Calculated properties

Calculations on CdZn3S2Se2 in P3m1 (-2.4% uniaxial strain along [1-100]) with r2SCAN0 yield a computed energy band gap of 2.66 eV.
Calculations on Ga2AlSbAs2 in P3m1 with r2SCAN+D3(BJ) yield a formation enthalpy of -0.34 eV atom⁻¹.
With MACE-MPA-0+D3(BJ) (machine-learned potential), we obtain for SC16 gallium(III) arsenide in Pa-3 (-3% biaxial strain in the (111) plane) a strain energy E_s of 14.69 meV atom⁻¹ and an average in-plane stress (σ_xx + σ_yy)/2 (tensile > 0) of -3.803 GPa.
As measured, Ca (Fm-3m) at ambient pressure has a volume of 43.93 Å³/atom (298 K, diffraction). Calculations on fcc Ca in Fm-3m (at 2 GPa) with PBEsol yield a cell volume per atom of 36.9 Å³/atom.